Calculated properties

PBEsol run on Ag4VO4 (silver vanadium oxide) (I-4), biaxial ε∥ = +1%, (100) plane finished: cell volume per atom = 14.4 Å^3/atom
PBEsol run on intermetallic LiMg2 (P-6m2) finished: cell volume per atom = 21.4 Å^3/atom
MACE-MPA-0 (machine-learned potential) run on In2Ge2O7 (Fd-3m), biaxial ε∥ = -1%, (110) plane finished: cell volume per atom = 10.8 Å^3/atom [expt.: unstrained In2Ge2O7 (C2/m): volume 12.73 Å³/atom (300 K, diffraction)]
PET-OMAD-S (machine-learned potential) run on 15R-ZnS, biaxial ε∥ = -2%, (0001) plane finished: cell volume per atom = 18.7 Å^3/atom [expt.: unstrained ZnS (15-layer polytype, R3m): volume 19.85 Å³/atom (diffraction)]
PBE run on intermetallic WRe (Cmmm), biaxial ε∥ = +1%, (100) plane finished: cell volume per atom = 15.7 Å^3/atom
LDA run on Sn2C3Si3 (P3m1) finished: cell volume per atom = 14.8 Å^3/atom
PBE run on Au3Sr2Sb3O8 (R32) finished: cell volume per atom = 15.8 Å^3/atom
r2SCAN run on intermetallic WCo2 (Fd-3m) (remark: doubtful) finished: cell volume per atom = 12.3 Å^3/atom
PET-OMAD-S (machine-learned potential) run on CaGa2S4 (calcium gallium sulfide) (Cccm), +1.5% [100] uniaxial strain finished: cell volume per atom = 21.5 Å^3/atom [expt.: unstrained CaGa2S4 (P21/c): volume 22.55 Å³/atom (270 K, diffraction)]
PBE run on tetragonal Fe2BaAs2 (I4/mmm) (remark: doubtful) finished: cell volume per atom = 19.9 Å^3/atom [expt.: volume 20.43 Å³/atom (293 K, diffraction)]
CHGNet 0.3.0 (machine-learned potential) run on SiO2 (P6322), -0.75% biaxial strain in the (11-20) plane finished: cell volume per atom = 16.0 Å^3/atom [expt.: unstrained SiO2 (P3221): volume 12.57 Å³/atom (diffraction)]
r2SCAN run on AlBSb2 (R3m), 3 GPa finished: cell volume per atom = 22.9 Å^3/atom
PBE run on Ba2FeNbO6 (barium iron niobium oxide) (Amm2), AFM stacking of FM (001) layers finished: cell volume per atom = 13.8 Å^3/atom
PBEsol run on Sn2GeSi (P-4m2), -0.5% [110] uniaxial strain finished: cell volume per atom = 27.7 Å^3/atom
SevenNet-0 (machine-learned potential) run on Y2NiAlO6 (R-3), +1% biaxial strain in the (0001) plane finished: cell volume per atom = 11.0 Å^3/atom
PBEsol run on NaLiMg2F6 (sodium lithium magnesium fluoride) (Amm2), biaxial ε∥ = +1%, (100) plane finished: cell volume per atom = 10.6 Å^3/atom